Simulation summary

1. Sr2BiNbO6 (space group P4/mmm), at 5 GPa: GGA-PBE density of states within about 0.2 eV of the Fermi energy 0.130 states/eV per atom
2. zinc silicon nitride (ZnSiN₂) (space group P6̄m2, no. 187): LDA (VWN) density of states within about 0.2 eV of the Fermi energy 0.273 states/eV per atom, mean magnitude of the group velocity on the Fermi surface 5.098 10⁵ m/s
3. molybdenum (Mo) (space group Im3̄m, no. 229), at 20 GPa: PBE+rVV10L density of states within about 0.2 eV of the Fermi energy 0.607 states/eV per atom, mean magnitude of the group velocity on the Fermi surface 8.385 10⁵ m/s
4. Sr₂Hg₄CdIn (space group R3̄m, no. 166): vdW-DF-cx density of states within about 0.2 eV of the Fermi energy 0.392 states/eV per atom
5. Ti₃MoSi₃Ge (space group Pm, no. 6), -2% uniaxial strain along [100]: r²SCAN density of states within about 0.2 eV of the Fermi energy 0.514 states/eV per atom, strain-induced change in total energy 2.816 meV atom⁻¹, σ (uniaxial, tension positive) -2.946 GPa
6. zinc-blende Sn₀.₅Ge₀.₅: GGA-PBE (remark: doubtful) density of states within about 0.2 eV of the Fermi energy 0.038 states/eV per atom
7. η-Cu₂In, at 7.5 GPa: optB88-vdW density of states within about 0.2 eV of the Fermi energy 0.185 states/eV per atom
8. CuBaF3 (space group Pm-3m): rev-vdW-DF2 (remark: doubtful) density of states within about 0.2 eV of the Fermi energy 0.144 states/eV per atom
9. TiIrO₄ (space group Cmmm, no. 65), +3.6% shear strain between [010] and [100]: LAK density of states within about 0.2 eV of the Fermi energy 0.387 states/eV per atom
10. body-centered tetragonal indium metal: GGA-PBEsol density of states within about 0.2 eV of the Fermi energy 0.469 states/eV per atom, mean magnitude of the group velocity on the Fermi surface 14.33 10⁵ m/s, orientationally averaged unscreened plasma frequency 10.05 eV, bare in-plane plasma frequency ωp,ab 10.14 eV, c-axis unscreened plasma energy 9.871 eV, orientation-averaged ρλ product 7.503 10⁻¹⁶ Ω m² [experiment: plasma energy = 10.9 eV (unrestricted Drude plus two-Lorentz fit)]
11. SrZn₂Sb₂ (space group P3̄m1, no. 164): GGA-PBE (remark: doubtful) density of states within about 0.2 eV of the Fermi energy 0.042 states/eV per atom
12. NbTiC₂ (space group P4/mmm, no. 123): r2SCAN+SOC density of states within about 0.2 eV of the Fermi energy 0.309 states/eV per atom, mean magnitude of the group velocity on the Fermi surface 6.697 10⁵ m/s
13. ZnTiSn (space group P6₃/mmc, no. 194): GGA-PBEsol density of states within about 0.2 eV of the Fermi energy 0.833 states/eV per atom, spin polarization near the Fermi level 28.74 %, highest spin moment of any atom 0.610 μB
14. ZnGeNAs (space group P3m1, no. 156), at 5 GPa: SCAN density of states within about 0.2 eV of the Fermi energy 0.486 states/eV per atom
15. HfTi₂C₂N (space group P3̄m1, no. 164): PW91 density of states within about 0.2 eV of the Fermi energy 0.242 states/eV per atom
16. NbMo (space group R-3m): GGA-PBEsol density of states within about 0.2 eV of the Fermi energy 0.854 states/eV per atom, mean magnitude of the group velocity on the Fermi surface 5.935 10⁵ m/s, relative energy E_rel (reference: Cmm2 structure) 336.7 meV atom⁻¹
17. Ti₂TaWN₄ (space group P3m1, no. 156), -3% biaxial strain in the (0001) plane: GGA-PBEsol density of states within about 0.2 eV of the Fermi energy 0.378 states/eV per atom, strain-induced change in total energy 46.22 meV atom⁻¹, mean in-plane stress (negative in compression) -25.87 GPa
18. Ag₂CoSn (space group P4/nmm, no. 129), +3.6% shear strain between [001] and [110]: MS2 density of states within about 0.2 eV of the Fermi energy 0.347 states/eV per atom
19. MnNiAlSn (space group F-43m), on the lattice of MnNiGaSn: GGA-PBE density of states within about 0.2 eV of the Fermi energy 0.650 states/eV per atom, mean magnitude of the group velocity on the Fermi surface 3.170 10⁵ m/s, spin polarization near the Fermi level -47.31 %, highest spin moment of any atom 3.329 μB
20. nickel monosilicide (NiSi) (space group F4̄3m, no. 216): r²SCAN density of states within about 0.2 eV of the Fermi energy 0.447 states/eV per atom, mean magnitude of the group velocity on the Fermi surface 9.125 10⁵ m/s
21. WReO₆ (space group P4/mmm, no. 123), on the lattice of WMoO6: GGA-PBE density of states within about 0.2 eV of the Fermi energy 0.174 states/eV per atom
22. AgMgAuSn (space group F4̄3m, no. 216): GGA-PBEsol density of states within about 0.2 eV of the Fermi energy 0.307 states/eV per atom, mean magnitude of the group velocity on the Fermi surface 8.836 10⁵ m/s
23. white tin (elemental tin), at 2 GPa: GGA-PBEsol density of states within about 0.2 eV of the Fermi energy 0.448 states/eV per atom, mean magnitude of the group velocity on the Fermi surface 13.25 10⁵ m/s, orientationally averaged unscreened plasma frequency 9.369 eV, bare in-plane plasma frequency ωp,ab 9.627 eV, c-axis unscreened plasma energy 8.830 eV, orientation-averaged ρλ product 8.053 10⁻¹⁶ Ω m²
24. GeSiCSn (space group Pm, no. 6), -0.5% biaxial strain in the (010) plane: LAK density of states within about 0.2 eV of the Fermi energy 0.280 states/eV per atom
25. Cd₂SbBr (space group P3m1, no. 156), on the lattice of Cd2AsBr: GGA-PBEsol density of states within about 0.2 eV of the Fermi energy 0.171 states/eV per atom
26. TaRuRhCo (space group Pmmm, no. 47), at 7.5 GPa: WC density of states within about 0.2 eV of the Fermi energy 0.912 states/eV per atom, mean magnitude of the group velocity on the Fermi surface 3.829 10⁵ m/s
27. TiWAl₆ (space group C2/m, no. 12), on the lattice of TiWGa6: DFT-LDA density of states within about 0.2 eV of the Fermi energy 0.254 states/eV per atom
28. hcp elemental tantalum (space group P6₃/mmc, no. 194): GGA-PBE density of states within about 0.2 eV of the Fermi energy 1.274 states/eV per atom, mean magnitude of the group velocity on the Fermi surface 4.972 10⁵ m/s
29. Nb₃MoO₆ (space group R3, no. 146): DFT-LDA density of states within about 0.2 eV of the Fermi energy 0.668 states/eV per atom
30. Ag₂Cu₂PF (space group P4mm, no. 99), at 20 GPa: PBE+rVV10L density of states within about 0.2 eV of the Fermi energy 0.249 states/eV per atom
31. Nb₃MoRu₄ (space group Pmmm, no. 47): GGA-PBEsol density of states within about 0.2 eV of the Fermi energy 1.214 states/eV per atom
32. ZrSi₄C₃Ge₂ (space group R3m, no. 160): GGA-PBEsol density of states within about 0.2 eV of the Fermi energy 0.317 states/eV per atom